Crystal	Symmetry	System	Method	Remark	Result	lab value
ScKS₂	R3̄m	-	MS-PBEl	-	calculated band gap 2.31 eV	-
RhNi₂Co₃	P4/mmm	-	r2SCAN+rVV10	-	density of states within about 0.2 eV of the Fermi level 0.869 states/eV per atom; spin polarisation near the Fermi level -62.64 %; largest spin moment on one atom 2.064 μB	-
Au₂Al	Fm3̄m	-	r²SCAN	-	lattice constant a 6.039 Å; density 12.70 g/cm³; mean distance to the nearest neighbour 2.615 Å	-
Cu₃MoAs₂	P4̄m2	-	PBEsol+DMFT	-	largest lasting moment of a d shell in the paramagnet 0.195 μB; largest instantaneous moment of a d shell 1.772 μB; mass enhancement of the quasiparticles 1.096	-
PbCd₃Se₃Te	Pmm2	under biaxial strain of +3% in the (010) plane, other dimensions fixed	PBEsol	-	energy relative to the unstrained cell 15.84 meV/atom; mean in-plane stress, positive in tension 2.479 GPa	-
MgWCl₆	R3̄	-	MACE-MPA-0 (machine-learned potential)	-	volume 24.2 Å³/atom	-
Hf3ZrAl2	P-3m1	-	SCAN	-	density of states within about 0.2 eV of the Fermi level 0.840 states/eV per atom	-
BaCdOSe	P6₃mc	-	PBEsol	-	lowest optical phonon at the zone centre (negative if imaginary) 40.86 cm⁻¹; mean electronic relative permittivity 5.703; mean lattice thermal conductivity at 300 K 2.855 W/(m K); lattice thermal conductivity across the c axis at 300 K 3.269 W/(m K); lattice thermal conductivity along the c axis at 300 K 2.027 W/(m K); mean lattice thermal conductivity at 300 K with a single isotope of each element 2.884 W/(m K)	-
Nb2VRh	P4/mmm	-	SG4	-	volume 15.4 Å³/atom	-
GaAl₂P₂As	I4̄m2	+4.5% strain along [110], no Poisson relaxation	M08-HX	-	calculated smallest direct gap 4.441 eV	-
monoclinic ZrO₂	-	-	PBEsol	-	volume 11.6 Å³/atom	volume 11.70 Å³/atom (diffraction)
CoAl5	P4/mmm	-	EAM (force field)	-	shear modulus (Hill average) 33.73 GPa; Young's modulus (Hill average) 88.99 GPa; elastic constant C11 142.5 GPa; elastic constant C12 55.45 GPa; elastic constant C13 64.97 GPa; elastic constant C33 94.07 GPa	-
Zr₃SeS₅	R3	-	r2SCAN+D3(BJ)	-	lowest optical phonon at the zone centre (negative if imaginary) 65.59 cm⁻¹	-
Cd₃HgS₃Te	R3m	-	PET-OMAD-S (machine-learned potential)	without LO-TO splitting	highest zone-center phonon 264 cm-1	-
Ti₃Pd₅	P4/mmm	-	PBEsol	-	density of states within about 0.2 eV of the Fermi level 0.666 states/eV per atom	-
Ca2YAgSe4	P2/m	-	SevenNet-l3i5 (machine-learned potential)	-	volume 25.5 Å³/atom	-
ordered Si₀.₆₂₅Ge₀.₃₇₅	P1	-	PBEsol	without LO-TO splitting	highest zone-center phonon 432 cm-1	-
Ta₂CrFe	Fm3̄m	+3% (001) biaxial strain	TM	-	density of states within about 0.2 eV of the Fermi level 0.384 states/eV per atom; mean Fermi velocity 3.209 10⁵ m/s; energy relative to the unstrained cell 40.50 meV/atom; mean in-plane stress, positive in tension 14.51 GPa	-
Cd₃HgSb₄As₃P	R3m	-	MACE-MPA-0 (machine-learned potential)	-	elastic Debye temperature 94.22 K	-
CuSbTe	C2/c	at the lattice parameters of AuSbTe	B3PW91	-	calculated band gap 0.95 eV	-
Mo₂RhNi	Pmmm	-	BEEF-vdW	-	density of states within about 0.2 eV of the Fermi level 0.823 states/eV per atom; mean Fermi velocity 3.517 10⁵ m/s	-
Ti₆AuTe₂	P6̄2m	-	SG4	-	formation energy -0.48 eV/atom	-
Ag₂CuSbSe₄	I4̄	-	HSE06	-	calculated band gap 0.54 eV	-
ordered Sn₀.₂₅Si₀.₇₅	Pmmn	-	GFN1-xTB (tight binding)	-	volume 24.2 Å³/atom	-